Calculated properties

compound	symmetry	functional	atomic volume [Å³ per atom]	experimental value
Cs₂MnBr₅	#123	r2SCAN+U+rVV10	37.1	-
MnF₃	#62	r2SCAN+U	13.1	MnF3 (C2/c): volume 12.55 Å³/atom (diffraction)
URe₂SiC	#63	r²SCAN	15.7	-
HfTiFe4	F-43m	r²SCAN	13.9	-
ErRuSi	#62	GGA-PBE	17.7	-
Ni2F5	C2221	r2SCAN+U	10.6	-
ZrSiO4	R-3m	r2SCAN+D4	19.5	ZrSiO4 (I41/amd): volume 10.93 Å³/atom (diffraction)
MgFe₂TeCl₄	#5	r2SCAN+U	23.6	-
Ag₂HgP₂	#12	r2SCAN+rVV10	20.9	-
SrPt₂ZnGa	#107	r²SCAN	19.8	-
K₅V₁₀O₄F₁₇	#1	r2SCAN+U	13.5	-
KTaTeO₆	#74	r2SCANh	14.9	-
CoMnFe₂O₆	#146	r²SCAN	9.7	-
AgBiTe₂	#156	r2SCAN+rVV10	31.7	AgBiTe2 (P-3m1): volume 29.89 Å³/atom (diffraction)
BaMn2Si2	I4/mmm	r²SCAN	20.7	-
Li₂FeTeO₆	#7	r²SCAN	10.2	-